DFT results

## Ti5O2 [C2/c, #15]
r2SCAN+rVV10 results
ρ_calc: 5.01 g/cm^3
decomposition energy (negative if stable): 16 meV atom⁻¹
atomisation energy per atom: 6.08 eV per atom
electronic density of states at the Fermi level N(EF): 0.38 per eV per atom

## In2SbP [I-42d]
r2SCAN+rVV10 results
heat of formation: -0.3 eV per atom

## BaZn2O3 [Immm], gap: HSE06, wavelength: 589, thickness: 500
r2SCAN with independent particles and HSE06's gap, where absorption reaches 1 per μm results
remark: by direct transitions alone, 0.60 eV above the indirect gap
photon energy at α = 1 × 10⁴ cm⁻¹: 3.76 eV

## RbHfF5 (101) surface [Cmce, #64]
r2SCAN meta-GGA results
E_surf: 0.3 J m-2

## SrZnO2 [Pnma]
r2SCAN meta-GGA results
lattice contribution to the thermal conductivity along a at room temperature (Boltzmann transport, r2SCAN functional): 5.28 W/m·K
lattice thermal conductivity along the b axis at room temperature (BTE, r2SCAN): 6.50 W/m·K
κL along c at room temperature (r2SCAN-BTE): 3.90 W/m·K
MFP below which phonons contribute 50% of κ_lat at room temperature (r²SCAN, BTE): 24.9 nm
Tr(κL)/3 of the isotopically pure material at room temperature (BTE, r2SCAN functional): 5.28 W/m·K
Γ_4ph/Γ_total of heat-carrying phonons at room temperature (r2SCAN, BTE): 5.6 %

## orthorhombic RuB2
phonons alone in r2SCAN, at 300 K results
electron mean free path λ at room temperature (r2SCAN): 8.9 nm

## Ba4Hf3TiO12 [P4/mmm, #123]
HSE06 hybrid DFT results
remark: without LO-TO splitting
highest Γ-point phonon frequency: 731 cm-1

## La2InTe [R-3m]
r2SCAN meta-GGA results
heat of formation: -1.2 eV per atom

## shortite Na2Ca2(CO3)3
r2SCAN+rVV10 results
V/N: 12 Å3/atom
expt.: volume = 12.26 Å³/atom (293 K, diffraction)

## cotunnite-type SrH2 [Pnma, #62]
Boltzmann equation in r2SCAN results
relative coherence contribution to the lattice thermal conductivity at room temperature (BTE, r2SCAN): 2.00 %
lattice thermal conductivity anisotropy ratio κ_max/κ_min at room temperature (BTE, r2SCAN): 1.14
lowest directional κL at room temperature (r2SCAN, phonon BTE): 8.35 W/m·K
average phonon broadening relative to mode frequency at room temperature from the BTE with the r2SCAN functional: 2.90 %
BTE-calculated mean phonon thermal conductivity κph at room temperature using the r²SCAN functional: 8.75 W/m·K

## TbAl2Si2 (10-12) surface [P-3m1, #164]
r2SCAN+rVV10 results
E_surf: 1.1 J m-2

## La10Sn4O3 [I4/mmm, #139]
r2SCAN+rVV10 results
heat of formation: -1.6 eV per atom